Computed values

SrNi₂Ga₅ (Immm, no. 71) by HSE12s => calculated energy band gap 0.00 eV
Ti₆InGaN₂ (P4/mmm, no. 123) by LDA (remark: doubtful: the average over energy may be far from the value at the Fermi level itself, and can even change the other way) => mean density of states in a window of roughly ±0.2 eV centred on E_F 0.974 states/eV per atom
Mg₂Zn₃S₂Se₃ (Imm2, no. 44) by PBEsol => mass per unit volume 4.042 g cm⁻³, mean nearest-neighbor separation 2.425 Å, cell parameter a 3.970 Å, lattice constant b 3.983 Å, c-axis lattice parameter 28.36 Å, average distance from the Mg site to its 4 nearest neighbors 2.518 Å
C6H6S6 (P21/c), at 4.5 GPa by rVV10 => electron effective mass 1.32 m_0
CrSnO2 (P63/mmc), spins up-down-up-down by MS0 => net magnetization 0.00 Bohr magnetons per atom
AuCuFe₂O₄ (P6̄m2, no. 187), on the lattice of AgCuFe2O4 by LDA+U (remark: doubtful: a control may not isolate what it is meant to, or may not be quite as described) => net magnetization 1.24 Bohr magnetons per atom
CrNi₆As (P4/mmm, no. 123) by MACE-MPA-0 (machine-learned potential) => C44 81.37 GPa, Poisson's ratio (Voigt–Reuss–Hill average) 0.328, aggregate compressional wave velocity V_P 5.732 km s⁻¹, transverse sound velocity v_t of the polycrystalline aggregate 2.898 km s⁻¹, Debye temperature Θ_D from the average sound velocity 429.4 K
Heusler VCo₂Si by HSE12s => atomic volume 11.4 Å³/atom
Y₄SiPTeSe (Imma, no. 74), C2/m order with 100% unlike pairs by HSE06 (remark: doubtful: it includes the strain energy of another functional's geometry) => E_form -1.59 eV per atom
NaAg2AlF6 (Fm-3m) by r²SCAN => atomic volume 12.3 Å³/atom
CsKUBr₆ (F4̄3m, no. 216), +1.5% biaxial strain in the (111) plane, other dimensions held by r²SCAN (remark: doubtful) => near-E_F spin polarization 100 %
rutile tantalum(IV) oxide, +2.25% uniaxial strain along [100] by PBEsol => atomic volume 11.7 Å³/atom; vs expt.: unstrained TaO2 (I41/a): volume = 11.31 Å³/atom (diffraction)